Computed values

## cubic barium tin oxide
PBE results
bulk modulus: 133 GPa
measured: bulk modulus 145.87 GPa (cubic, ceramic, 298 K, about 95% dense, derived from measured E and G)

## antifluorite dimagnesium germanide (Fm-3m, No. 225)
PET-OMAD-S (machine-learned potential) results
bulk modulus: 49 GPa
measured: bulk modulus 54.6 GPa (single crystal, from measured single-crystal elastic constants)

## SnZrMg4Si2N8 (P1, No. 1)
PET-OMAD-S (machine-learned potential) results
bulk modulus: 140 GPa

## ordered Mg0.2Zn0.8O (I-4, No. 82)
rigid-ion Morse (force field) results
bulk modulus: 145 GPa

## InScYN3 (P3m1, No. 156)
r²SCAN results
bulk modulus: 186 GPa

## hexagonal diamond elemental silicon
vdW-DF-cx results
bulk modulus: 89 GPa
measured: Si (Fd-3m): bulk modulus 98 GPa (isothermal)

## Al2AsBi (P3m1, No. 156)
PBE results
bulk modulus: 49 GPa

## ordered Ge0.4Si0.6O2 (C2, No. 5)
rigid-ion Morse (force field) results
bulk modulus: 64 GPa